[MACE-MPA-0 (machine-learned potential)] Ba2MnTeO6 (Fm-3m), ε_biax = -0.75% in the (001) plane (remark: not the ground state; without LO-TO splitting): highest zone-center phonon frequency = 678 cm⁻¹
[r2SCAN] lutetium gallium oxide (LuGaO3) (R32) (remark: without LO-TO splitting): highest zone-center phonon frequency = 645 cm⁻¹
[rVV10] zirconium tin sulfide (ZrSn2S6) (R-3), using the ZrSn2Se6 cell parameters (remark: without LO-TO splitting): highest zone-center phonon frequency = 270 cm⁻¹
[PBEsol] indium gallium selenide (InGaSe2) (C2/c) (remark: without LO-TO splitting): highest zone-center phonon frequency = 270 cm⁻¹
[rev-vdW-DF2] WPt2 (Immm), at 4 GPa (remark: without LO-TO splitting): highest zone-center phonon frequency = 194 cm⁻¹
[PBEsol] lanthanum silver oxide (La3AgO6) (P2/m) (remark: without LO-TO splitting): highest zone-center phonon frequency = 603 cm⁻¹
[PET-MAD-S 1.6 (machine-learned potential)] CuZnAs (P63mc), +2.4% biaxial strain in the (11-20) plane (remark: without LO-TO splitting): highest zone-center phonon frequency = 223 cm⁻¹
[rev-vdW-DF2] magnesium chloride (MgCl2) (P63mc) (remark: without LO-TO splitting): highest zone-center phonon frequency = 392 cm⁻¹
[r2SCAN] PbBe7S5Se3 (P3m1) (remark: doubtful: differences from other cells or methods may come from unequal k-meshes, smearings or other settings; without LO-TO splitting): highest zone-center phonon frequency = 602 cm⁻¹
[r2SCAN] Ca2Au (Cmce) (remark: without LO-TO splitting): highest zone-center phonon frequency = 175 cm⁻¹
[PBEsol] rock-salt InN (Fm-3m) (remark: without LO-TO splitting): highest zone-center phonon frequency = 273 cm⁻¹ [measured: InN (F-43m): highest zone-centre phonon = 457 cm⁻¹ (film, Raman scattering)]
[r2SCAN] MgGa2HfO6 (R3), +1.2% uniaxial strain along [11-20] (remark: without LO-TO splitting): highest zone-center phonon frequency = 686 cm⁻¹
[PBEsol] K2HfCl2Br4 (C2/m) (remark: without LO-TO splitting): highest zone-center phonon frequency = 291 cm⁻¹
[r2SCAN] InAl4N2P3 (R3m), +2% biaxial strain in the (10-10) plane (remark: without LO-TO splitting): highest zone-center phonon frequency = 700 cm⁻¹
[PBEsol] Ga4AlN2As3 (R3m), (0001) in-plane biaxial strain of +1%, no out-of-plane cell relaxation (remark: without LO-TO splitting): highest zone-center phonon frequency = 672 cm⁻¹
[LDA] intermetallic Hf2MoNi (P4/mmm) (remark: doubtful: differences from other cells or methods may come from unequal k-meshes, smearings or other settings; without LO-TO splitting): highest zone-center phonon frequency = 205 cm⁻¹
[HSE06] intermetallic Ag2In (Fd-3m) (remark: without LO-TO splitting): highest zone-center phonon frequency = 227 cm⁻¹
[PET-OMat-S (machine-learned potential)] cobalt platinum palladium silicide (Co2PtPdSi2) (P4mm), uniaxial ε_[110] = +2.25%, ε⊥ = 0 (remark: without LO-TO splitting): highest zone-center phonon frequency = 408 cm⁻¹
[PBEsol] Mg4Zn3O7 (I4/mmm), -1.5% biaxial strain in the (001) plane (remark: without LO-TO splitting): highest zone-center phonon frequency = 623 cm⁻¹
[PBEsol] HfAu2 (I4/mmm) (remark: without LO-TO splitting): highest zone-center phonon frequency = 149 cm⁻¹
[PET-MAD-S 1.6 (machine-learned potential)] BaSrIn (F-43m) (remark: without LO-TO splitting): highest zone-center phonon frequency = 93 cm⁻¹
[r2SCAN] NbZr2SiC4 (P3m1) (remark: without LO-TO splitting): highest zone-center phonon frequency = 721 cm⁻¹
[PET-MAD-S 1.6 (machine-learned potential)] Ta2ZrCN2 (P3m1) (remark: without LO-TO splitting): highest zone-center phonon frequency = 607 cm⁻¹
[rVV10] titanium telluride (Ti3Te4) (R-3m) (remark: without LO-TO splitting): highest zone-center phonon frequency = 221 cm⁻¹
[PBEsol] InGa3P3Sb (P3m1), 2 GPa (remark: without LO-TO splitting): highest zone-center phonon frequency = 374 cm⁻¹
[r²SCAN+D3(BJ)-ATM] calcium magnesium oxide (CaMgO2) (P3121) (remark: without LO-TO splitting): highest zone-center phonon frequency = 653 cm⁻¹
[HSE06] cadmium tin telluride (Cd4SnTe5) (R3m) (remark: without LO-TO splitting): highest zone-center phonon frequency = 155 cm⁻¹
[PBEsol] magnesium mercury zinc telluride (MgHg3ZnTe5) (R3m), 6 GPa (remark: without LO-TO splitting): highest zone-center phonon frequency = 309 cm⁻¹
[PBEsol] gold bismuth tungsten oxide (AuBiW2O8) (P-1) (remark: without LO-TO splitting): highest zone-center phonon frequency = 893 cm⁻¹
[PBEsol] AgPN2 (I-42d) (remark: without LO-TO splitting): highest zone-center phonon frequency = 1062 cm⁻¹
[MACE-MPA-0 (machine-learned potential)] intermetallic Hf3Ru2Fe (P4/mmm) (remark: without LO-TO splitting): highest zone-center phonon frequency = 227 cm⁻¹
[HSE06] Cd2Zn2Se3Te (Pm), shear strain of +2.25% between the [001] and [010] directions (remark: without LO-TO splitting): highest zone-center phonon frequency = 204 cm⁻¹